Calculations on H₃BOF₄ (P-1, triclinic) (pressurized to 4.5 GPa) with r2SCAN+D3(BJ) yield a lattice constant a of 4.095 Å, a lattice constant c of 5.975 Å, a density of 2.560 g/cm³, a mean distance to the nearest neighbour of 1.214 Å and a shortest distance from F to its first shell of neighbours of 1.367 Å. In experiments on H3BOF4 (P-1), a = 4.758, b = 6.047, c = 6.352 Å (on the paper's own axes).
Calculations on Sr4Sc4In3Ga (I4mm) with PBEsol yield a lattice constant a of 6.920 Å, a lattice constant c of 15.17 Å, a density of 4.317 g/cm³, a mean distance to the nearest neighbour of 3.020 Å, a shortest distance from In to its first shell of neighbours of 2.943 Å and a longest distance from In to its first shell of neighbours of 3.627 Å.
Calculations on Ta₂NbWO₆ (R3, rhombohedral) with PBEsol yield a lattice constant a of 4.811 Å, a lattice constant c of 16.64 Å, a density of 10.97 g/cm³ and a mean distance to the nearest neighbour of 2.092 Å.
Calculations on Si2GeSn (Fmm2) (+1.5% uniaxial strain along [001]) with r2SCAN yield a lattice constant a of 4.040 Å, a lattice constant b of 9.649 Å, a lattice constant c of 10.49 Å, a density of 4.020 g/cm³, a mean distance to the nearest neighbour of 2.452 Å and a shortest distance from Ge to its first shell of neighbours of 2.432 Å.